YAlWSe6 (P312) by DFT-PBEsol -> near-Fermi-level density of states (DOS, window half-width ≈ 0.2 eV) 0.237 states/eV per atom
tetragonal Al2Se2Te (I41md), -4.5% [100] uniaxial strain by DFT-PBEsol -> strain energy 9.833 meV/atom, σ_uniaxial (tensile > 0) -2.577 GPa
hexagonal MoAlB4 (P6/mmm), -2.4% [1-100] uniaxial strain by DFT-PBEsol -> near-Fermi-level density of states (DOS, window half-width ≈ 0.2 eV) 0.365 states/eV per atom, strain energy 8.647 meV/atom, σ_uniaxial (tensile > 0) -13.66 GPa
orthorhombic yttrium indium oxide by DFT-PBEsol -> lowest optical phonon frequency at Γ (imaginary shown as negative) 28.87 cm^-1, mean high-frequency relative permittivity 4.664, zero-frequency electronic refractive index (directional average) 2.160
hexagonal LiBaSb (P-6m2) by rev-vdW-DF2 -> cell volume per atom 32.0 A^3/atom; vs measured: LiBaSb (P63/mmc): volume 31.22 Å³/atom (293 K, diffraction)
tetragonal hafnium germanate (HfGeO4) (I41/amd) by mBJ -> electron effective mass m* 0.56 m0
delta-AuSn (P63/mmc), +0.5% uniaxial strain along [11-20] by SOGGA (remark: doubtful: the k-mesh, or the interpolation on it, may be too coarse) -> lowest optical phonon frequency at Γ (imaginary shown as negative) 55.90 cm^-1
tetragonal YIn2AlN4 (I-4) by DFT-PBEsol -> shear modulus (VRH average) 48.93 GPa, Young's modulus (Voigt–Reuss–Hill average) 131.7 GPa, single-crystal elastic constant C11 179.1 GPa, single-crystal elastic constant C12 122.0 GPa, single-crystal elastic constant C13 124.3 GPa
cubic MgNi2Al (Fm-3m) by DFT-r2SCAN (remark: without LO-TO splitting) -> highest-frequency Γ mode without LO–TO splitting 353 cm^-1
rhombohedral CaHgCl2 (R-3m) by DFT-PBEsol -> B0 8 GPa
α-silicon nitride by CAM-B3LYP -> calculated band gap 9.51 eV; vs measured: optical gap 5.6 eV (powder, diffuse reflectance edge)
Hf2NbGa (P4/mmm) by DFT-r2SCAN -> unit-cell edge length a 3.457 Å, c lattice constant 6.393 Å, volumetric mass density 11.29 g cm⁻³, mean distance to the closest neighbouring atom 2.919 Å